TiNbC in R3m
functional: DFT-PBEsol
elastic stiffness c13: 115.6 GPa
elastic stiffness c33: 273.2 GPa
elastic stiffness c44: 10.78 GPa
directionally averaged bare plasma frequency: 4.460 eV
intraband plasma energy for polarisation parallel to the basal plane: 4.286 eV
ω_p ∥ c: 4.789 eV

IrCuAl₂ in P4/mmm
functional: DFT-PBEsol
elastic stiffness c13: 152.8 GPa
elastic stiffness c33: 218.8 GPa
elastic stiffness c44: 118.5 GPa
directionally averaged bare plasma frequency: 5.653 eV
intraband plasma energy for polarisation parallel to the basal plane: 5.117 eV
ω_p ∥ c: 6.597 eV

hexagonal VB₂
functional: DFT-PBEsol
elastic stiffness c13: 133.7 GPa
elastic stiffness c33: 514.1 GPa
elastic stiffness c44: 242.5 GPa
ν_VRH: 0.168
polycrystalline longitudinal sound velocity: 11.07 km s⁻¹
speed of sound (shear waves, polycrystal): 6.995 km s⁻¹

ZrVC₂ in P4/mmm
functional: DFT-r2SCAN
elastic stiffness c13: 115.0 GPa
elastic stiffness c33: 540.9 GPa
elastic stiffness c44: 173.1 GPa
directionally averaged bare plasma frequency: 4.686 eV
intraband plasma energy for polarisation parallel to the basal plane: 4.106 eV
ω_p ∥ c: 5.670 eV

CsAu₃S₂ in P3̄m1
functional: DFT-PBEsol
elastic stiffness c13: 8.82 GPa
elastic stiffness c33: 10.60 GPa
elastic stiffness c44: 7.68 GPa
ν_VRH: 0.297
polycrystalline longitudinal sound velocity: 1.582 km s⁻¹
speed of sound (shear waves, polycrystal): 0.850 km s⁻¹

CuPt-type In₀.₅Ga₀.₅P
functional: DFT-PBEsol
elastic stiffness c13: 39.75 GPa
elastic stiffness c33: 148.9 GPa
elastic stiffness c44: 35.62 GPa
ν_VRH: 0.269
theoretical Vickers hardness (H_v, empirical model): 6.036 GPa
polycrystalline longitudinal sound velocity: 5.301 km s⁻¹

BaAlGa in P6̄m2
functional: DFT-PBE
elastic stiffness c13: 15.06 GPa
elastic stiffness c33: 60.23 GPa
elastic stiffness c44: 22.32 GPa
ν_VRH: 0.225
polycrystalline longitudinal sound velocity: 4.023 km s⁻¹
speed of sound (shear waves, polycrystal): 2.398 km s⁻¹

TiTaGe₂ in R3̄m
functional: DFT-PBEsol
elastic stiffness c13: 125.6 GPa
elastic stiffness c33: 171.4 GPa
elastic stiffness c44: 105.4 GPa
directionally averaged bare plasma frequency: 4.208 eV
intraband plasma energy for polarisation parallel to the basal plane: 4.335 eV
ω_p ∥ c: 3.942 eV

TaVC₂ in R3m
functional: DFT-PBEsol
elastic stiffness c13: 163.4 GPa
elastic stiffness c33: 334.5 GPa
elastic stiffness c44: 64.71 GPa
directionally averaged bare plasma frequency: 4.225 eV
intraband plasma energy for polarisation parallel to the basal plane: 4.422 eV
ω_p ∥ c: 3.800 eV

D022-TiGa3 in I4/mmm
functional: DFT-PBEsol
elastic stiffness c13: 52.85 GPa
elastic stiffness c33: 213.3 GPa
elastic stiffness c44: 80.98 GPa
ν_VRH: 0.205
polycrystalline longitudinal sound velocity: 5.662 km s⁻¹
speed of sound (shear waves, polycrystal): 3.447 km s⁻¹

IrCu in P6̄m2
functional: DFT-PBEsol
elastic stiffness c13: 158.1 GPa
elastic stiffness c33: 400.0 GPa
elastic stiffness c44: 62.84 GPa
directionally averaged bare plasma frequency: 6.026 eV
intraband plasma energy for polarisation parallel to the basal plane: 6.675 eV
ω_p ∥ c: 4.454 eV

Zr₂CN in P4/mmm
functional: DFT-PBEsol
elastic stiffness c13: 108.9 GPa
elastic stiffness c33: 541.3 GPa
elastic stiffness c44: 163.6 GPa
ν_VRH: 0.209
polycrystalline longitudinal sound velocity: 8.402 km s⁻¹
speed of sound (shear waves, polycrystal): 5.094 km s⁻¹

tetragonal PbTiO₃ in P4mm
functional: DFT-PBEsol
elastic stiffness c13: 72.43 GPa
elastic stiffness c33: 43.69 GPa
elastic stiffness c44: 54.58 GPa
ν_VRH: 0.258
polycrystalline longitudinal sound velocity: 4.029 km s⁻¹
speed of sound (shear waves, polycrystal): 2.300 km s⁻¹
experimental value: C13 = 70 GPa (tetragonal), C33 = 70 GPa (single crystal, Brillouin scattering), C44 = 65.1 GPa (Brillouin scattering), Poisson's ratio = 0.2 (tetragonal perovskite)

ScInGaN3 in P3m1
functional: DFT-PBEsol
elastic stiffness c13: 101.0 GPa
elastic stiffness c33: 398.4 GPa
elastic stiffness c44: 94.87 GPa
ν_VRH: 0.278
polycrystalline longitudinal sound velocity: 7.119 km s⁻¹
speed of sound (shear waves, polycrystal): 3.948 km s⁻¹

hexagonal NbB₂
functional: DFT-PBEsol
elastic stiffness c13: 193.9 GPa
elastic stiffness c33: 469.8 GPa
elastic stiffness c44: 235.3 GPa
ν_VRH: 0.210
polycrystalline longitudinal sound velocity: 9.223 km s⁻¹
speed of sound (shear waves, polycrystal): 5.585 km s⁻¹

NiCuAl in P3m1
functional: DFT-PBEsol
elastic stiffness c13: 97.02 GPa
elastic stiffness c33: 306.4 GPa
elastic stiffness c44: 58.93 GPa
directionally averaged bare plasma frequency: 5.897 eV
intraband plasma energy for polarisation parallel to the basal plane: 5.350 eV
ω_p ∥ c: 6.862 eV

NiRuAl₂ in P4/mmm
functional: DFT-PBEsol
elastic stiffness c13: 125.7 GPa
elastic stiffness c33: 335.3 GPa
elastic stiffness c44: 115.8 GPa
ν_VRH: 0.262
polycrystalline longitudinal sound velocity: 6.895 km s⁻¹
speed of sound (shear waves, polycrystal): 3.918 km s⁻¹

W₂BSi in P6̄m2
functional: DFT-PBEsol
elastic stiffness c13: 199.7 GPa
elastic stiffness c33: 496.5 GPa
elastic stiffness c44: 204.8 GPa
directionally averaged bare plasma frequency: 4.798 eV
intraband plasma energy for polarisation parallel to the basal plane: 4.404 eV
ω_p ∥ c: 5.501 eV

TaTiC₂ in P4/mmm
functional: DFT (LDA)
elastic stiffness c13: 119.9 GPa
elastic stiffness c33: 741.5 GPa
elastic stiffness c44: 204.1 GPa
ν_VRH: 0.204
polycrystalline longitudinal sound velocity: 7.933 km s⁻¹
speed of sound (shear waves, polycrystal): 4.837 km s⁻¹

tetragonal CsAuI3 perovskite in I4/mmm
functional: DFT-PBEsol
elastic stiffness c13: 3.55 GPa
elastic stiffness c33: 29.21 GPa
elastic stiffness c44: 3.11 GPa
ν_VRH: 0.324
polycrystalline longitudinal sound velocity: 1.964 km s⁻¹
speed of sound (shear waves, polycrystal): 1.003 km s⁻¹

AgCuSn₂ in P3̄m1
functional: DFT-PBEsol
elastic stiffness c13: 56.35 GPa
elastic stiffness c33: 135.9 GPa
elastic stiffness c44: 40.80 GPa
directionally averaged bare plasma frequency: 7.474 eV
intraband plasma energy for polarisation parallel to the basal plane: 8.038 eV
ω_p ∥ c: 6.192 eV

WGeSi in I4mm
functional: DFT-PBEsol
elastic stiffness c13: 101.1 GPa
elastic stiffness c33: 454.7 GPa
elastic stiffness c44: 177.2 GPa
directionally averaged bare plasma frequency: 2.799 eV
intraband plasma energy for polarisation parallel to the basal plane: 2.619 eV
ω_p ∥ c: 3.126 eV

tetragonal TlInSe₂
functional: DFT-PBEsol
elastic stiffness c13: 17.52 GPa
elastic stiffness c33: 78.86 GPa
elastic stiffness c44: 12.98 GPa
ν_VRH: 0.288
polycrystalline longitudinal sound velocity: 2.616 km s⁻¹
speed of sound (shear waves, polycrystal): 1.428 km s⁻¹
experimental value: C13 = 8.93 GPa (single crystal, ultrasonic pulse-echo overlap), C33 = 83.54 GPa (single crystal, ultrasonic pulse-echo overlap), C44 = 11.88 GPa (single crystal, ultrasonic pulse-echo overlap)

AgCuGe2 in P-3m1
functional: DFT-PBEsol
elastic stiffness c13: 64.18 GPa
elastic stiffness c33: 159.6 GPa
elastic stiffness c44: 33.97 GPa
directionally averaged bare plasma frequency: 7.582 eV
intraband plasma energy for polarisation parallel to the basal plane: 8.194 eV
ω_p ∥ c: 6.176 eV